According to DD-RSH-CAM, ordered Mg$_{0.25}$Zn$_{0.75}$S$_{0.25}$Te$_{0.75}$ (space group Pmm2) has a theoretical band gap of 2.2 eV.

At the r2SCAN level, Al$_3$Fe$_4$ (space group I4/mmm) (+4.5% axial strain in the [001] direction) shows an average lateral strain of -1.468 %.

According to BEEF-vdW, LaNaOS (space group P4/nmm) has a compression modulus of 58 GPa.

At the rMS-RPBEl level, Hf4PtPd (space group P4/mmm) shows a cell volume per atom of 19 A^3/atom.

At the MACE-MPA-0 (machine-learned potential) level, C$_4$Hf$_3$Mg (space group Pm$\bar{3}$m) shows a cell volume per atom of 12 A^3/atom.

According to PBEsol, Ba$_2$O$_6$TaZr (space group Fm$\bar{3}$m) (in the unit cell of Ba$_2$TiTaO$_6$) has an intrinsic resistivity at 300 K of 12 μΩ cm.

When GaAs0.5Sb0.5 (alloy, F-43m) is measured, the band gap is 0.81 eV. According to PBEsol, Ga2AsSb (space group I-42d) has a theoretical band gap of 0.1 eV.

At the HSE06 level, GaAl5SbAs5 (space group P3m1) (-4.5% biaxial strain in the (0001) plane, other dimensions held) shows a lowest zone-center optical phonon frequency (negative if imaginary) of 36.79 cm⁻¹.

At the PBEsol+DMFT level, MoSeTe (space group P63mc) shows a theoretical band gap of 0.0 eV.

At the r2SCAN level, S$_7$Si$_2$Y$_2$ (space group C2/m) shows a mean distance between the S site and its first-shell neighbors of 2.118 Å.

According to rVV10, PtS$_2$Se$_2$Ti (space group C2/m) (in the unit cell of SnPtS$_2$Se$_2$) has a lowest zone-center optical phonon frequency (negative if imaginary) of -141.2 cm⁻¹.

According to LDA, MgYIr4 (space group F-43m) (remark: doubtful: it includes the strain energy of another functional's geometry) has a formation energy per atom of -0.5 eV per atom.

According to PBEsol, Ti$_2$V$_2$W (space group R$\bar{3}$m) has a theoretical band gap of 0.0 eV.

According to PBEsol, Cl$_5$ORb$_2$W (space group I4mm) (+1.5% axial strain in the [001] direction) has a near-Fermi-level density of states (DOS, window half-width ≈ 0.2 eV) of 0.406 states/eV per atom, an energy difference ΔE with respect to the unstrained lattice of 0.244 meV atom⁻¹ and a uniaxial tensile stress (negative in compression) of 0.226 GPa.

Experiment gives CSi (51-layer polytype, R3m) at ambient pressure a volume of 10.34 Å³/atom (diffraction). According to SCAN0, CSi (space group Imm2) (at 8 GPa) has a cell volume per atom of 11 A^3/atom.

According to SevenNet-l3i5 (machine-learned potential), AlBa$_3$FO$_4$ (space group I4/mcm) has a lowest zone-center optical phonon frequency (negative if imaginary) of 23.34 cm⁻¹.